K2C5O9N8 (P-1): calculated and measured properties

Volume. Experiment gives 12.75 Å³/atom (293 K, diffraction). Calculations give 12.78 Å³/atom with DFT (r2SCAN).